First-principles data

TiSiC₂ (P-4m2), at 1.5 GPa by r2SCANh => calculated minimum direct energy gap 1.501 eV
B₂NP (P3m1), +3% biaxial strain in the (11-20) plane by DFT-HSE06 => calculated minimum direct energy gap 1.331 eV
GaBAs₂ (P3m1), +1.2% biaxial strain in the (0001) plane by DFT-HSE06 => calculated minimum direct energy gap 0.786 eV
RbCsMgBrCl₃ (I4mm), +1% biaxial strain in the (001) plane by DFT-PBEsol => calculated minimum direct energy gap 4.602 eV
Hg₂BeSeTe₂ (Imm2), at 3 GPa by PBEsol+D3(BJ) (remark: doubtful: the gap is so narrow that the bands may be crossed or inverted) => calculated minimum direct energy gap 0.091 eV
Sn₂GeSi (C2), -1.2% uniaxial strain along [100] by DFT-HSE06 => calculated minimum direct energy gap 0.625 eV, strain energy 1.310 meV atom⁻¹, applied uniaxial stress (σ > 0 for tension) -1.275 GPa
alpha-Bi₂O₃, at 5 GPa by DFT-PBEsol => calculated minimum direct energy gap 2.309 eV [measured: Bi2O3 (β, tetragonal, P-421c) at ambient pressure: band gap = 2.58 eV]
WTeO₆ (R-3) by TASK => calculated minimum direct energy gap 3.162 eV
Ga₄NP₂As (P-4m2) by DFT-r2SCAN => calculated minimum direct energy gap 0.650 eV
Al₆Si₅ (R-3c), -2.4% biaxial strain in the (0001) plane, other dimensions held by DD-RSH-CAM => calculated minimum direct energy gap 1.105 eV
SO2 (Ima2) by ωB97X => calculated minimum direct energy gap 10.30 eV
LiZrPdIn (F-43m) by DFT-HSE06 => calculated minimum direct energy gap 1.438 eV
NbNO (I4₁md) by PBE0-1/3 => calculated minimum direct energy gap 3.839 eV [measured: NbNO (P21/c): band gap = 2.1 eV (film)]
MgScNO (Pmma) by DFT-HSE06 => calculated minimum direct energy gap 3.339 eV
CaCdZnTe₂Se (C2) by DFT (LDA) => calculated minimum direct energy gap 1.135 eV
LaH₂I (R-3m), +1.5% shear strain between [11-20] and [1-100] by rVV10 => calculated minimum direct energy gap 2.617 eV